[DFT-r2SCAN] NbC2 (P63/mmc): density of states within about 0.4 eV of the Fermi energy = 0.351 states/eV per atom
[DFT-PBEsol] Cs2AcBiTe4 (P2/m): ΔHf = -1.02 eV/atom
[SevenNet-l3i5 (machine-learned potential)] cubic BaSi2, Pb at the Si position (Pb_Si), substitution level 1/32: substitutional energy = 0.18 eV
[r2SCAN+SOC] SrIr2Si2 (I4/mmm): cell volume per atom = 17.8 A^3/atom
[DFT-HSE06] Pt5Al (P4/mmm) (remark: doubtful: it includes the strain energy of another functional's geometry): ΔHf = -0.48 eV/atom
[DFT-r2SCAN] LuNiAl2 (1 1 0) surface (Cmcm), 11.1 Å thin film: electron work function = 4.59 eV
[DFT-HSE06] VAu3 (1 0 0) surface (P4/nmm), 9.3 Å thin film: electron work function = 4.65 eV
[DFT-PBEsol] MgZrO3 (11-20) surface (R-3), 8.0 Å thin film: surface energy γ = 1.57 J m-2
[PBEsol+SOC] MnAuCuAl (1 1 0) surface (F-43m), 4.3 Å thin film: surface energy γ = 1.44 J m-2
[DFT-PBEsol] HfPd14Al (P4/mmm), neutral Pd vacancy defect (Vac_Pd) (site 3 of 5), 32-atom simulation cell: density of states within about 0.4 eV of the Fermi energy = 0.994 states/eV per atom
[DFT-HSE06] HfTi4C2N3 (R3m), neutral C vacancy defect (Vac_C) (next to 6 Ti), 40-site supercell, all Δμ = 0 relative to the elemental phases (remark: doubtful: it includes the strain energy of another functional's geometry): E_f = 1.23 eV
[SCAN+rVV10] D023 MgAg3 (1 0 0) surface (I4/mmm), 10.2 Å thin film (remark: doubtful): density of states within about 0.2 eV of the Fermi energy = 0.363 states/eV per atom
[DFT-HSE06] zircon-type LuVO4 (1 0 0) surface, 7.0 Å thin film: calculated energy band gap = 4.79 eV; vs experimental value: bulk LuVO4 (I41/amd): band gap 3.8 eV (single crystal)
[MS1] ScTaGa (P4/nmm), Sn at the Ga position (Sn_Ga), substitution level 1/8 (remark: doubtful: it includes the strain energy of another functional's geometry): substitutional energy = 0.04 eV
[PET-MAD-S 1.6 (machine-learned potential)] SrMg2Pt (R3m): c44 = 16.29 GPa, isotropic Poisson ratio (VRH) = 0.301, speed of sound (longitudinal, polycrystalline) = 3.573 km s⁻¹, transverse wave speed cT in a polycrystalline solid = 1.908 km s⁻¹, θD from elastic constants = 213.2 K
[DFT-r2SCAN] Y3In3Ga2N8 (Pm), neutral Ga vacancy (site 1 of 2), 32-atom cell: average outward displacement of the defect's nearest neighbors = 0.300 Å, maximum host-atom displacement = 0.382 Å
[DFT-r2SCAN] K5AuI4 (I4/mmm), (110) surface, 13.9 Å film: surface energy γ = 0.11 J m-2
[SOGGA] W3Co2Al3 (P-62m): density of states within about 0.4 eV of the Fermi energy = 0.746 states/eV per atom
[DFT-HSE06] TiTaMo2 (0 0 1) surface (Cmcm), 9.0 Å thin film: density of states within about 0.2 eV of the Fermi energy = 0.742 states/eV per atom
[DFT-PBEsol] CdSn5S6 (C2/m): ΔHf = -0.46 eV/atom
[DFT-HSE06] ZrNb3C3 (R3m), neutral Nb vacancy (site 2 of 3), 28-atom cell: density of states within about 0.4 eV of the Fermi energy = 0.393 states/eV per atom
[DFT-HSE06] W3Mo2Ge2Si8 (0 0 1) surface (C2/m), 11.4 Å thin film: density of states within about 0.2 eV of the Fermi energy = 0.296 states/eV per atom
[vdW-DF] Sr3Sc2Cu2O5Se2 (I4/mmm), neutral Cu vacancy defect (Vac_Cu), 28-atom simulation cell: calculated widest gap in the density of states around EF = 2.396 eV, calculated electronic gap between occupied and empty levels = 0.000 eV; vs experimental value: undoped Sr3Sc2Cu2O5Se2 (I4/mmm): band gap 2.9 eV
[DFT-r2SCAN] CrGe2 (Pnma): ΔHf = 0.15 eV/atom
[GW (G0W0 from PBEsol)] La2TaNbO8 (C2), neutral Ar interstitial, 24-atom cell: calculated widest gap in the density of states around EF = 5.050 eV, calculated electronic gap between occupied and empty levels = 5.050 eV
[DFT-PBEsol] orthorhombic InS, W at the In position (W_In), substitution level 1/16 (remark: doubtful: the moment doesn't fit the electron count, so bands are partly filled on this k-mesh): net μ_spin per cell = 2.113 μB, largest single-site spin moment (m_max) = 1.098 μB
[r2SCAN+SOC] Y2Sc2GeBiTe2 (P2/m): ΔHf = -1.24 eV/atom
[r2SCAN+rVV10] ScZnIn2 (0 0 1) surface (Cmcm), 5.0 Å thin film: surface energy γ = 0.92 J m-2
[DFT-HSE06] MgCdZnSe3 (P3m1), I substituting for Se (next to 1 Cd and 3 Mg), 1 in 12 (remark: doubtful: it includes the strain energy of another functional's geometry): substitutional energy = 2.10 eV
[DFT-HSE06] SrRuGe3 (I4mm), (100) surface, 8.9 Å film: electron work function = 3.70 eV
[optB88-vdW] CoPt4Ni3Si4 (Pm): density of states within about 0.4 eV of the Fermi energy = 0.310 states/eV per atom
[r2SCAN+rVV10] Zn16CS15 (P3m1) (remark: doubtful: the moment doesn't fit the electron count, so bands are partly filled on this k-mesh): largest single-site spin moment (m_max) = 0.615 μB